Calculated properties

Within PBEsol, orthorhombic iron(II) disulfide is found to have a calculated bandgap of 0.87 eV.

antiperovskite CdNi3N was studied in PBEsol, where its intraband plasma frequency ω_p (isotropic average) equals 3.399 eV, its direction-averaged ρλ equals 13.87 10⁻¹⁶ Ω m², its VRH Poisson's ratio equals 0.338, its longitudinal wave velocity of the polycrystalline aggregate equals 5.861 km/s, its polycrystalline transverse sound velocity equals 2.899 km/s and its θ_D^el equals 436.4 K.

B1 rubidium hydride was studied in PBEsol, where its V/N equals 26.0 Å³/atom. When it is measured, the volume is 27.35 Å³/atom (298 K, diffraction).

Within Stillinger-Weber (force field), zinc-blende ZnSe [F-43m] (at 4 GPa) is found to have a V/N of 21.5 Å³/atom. In experiments on ZnSe (F-43m) at ambient pressure, the volume is 22.76 Å³/atom (diffraction).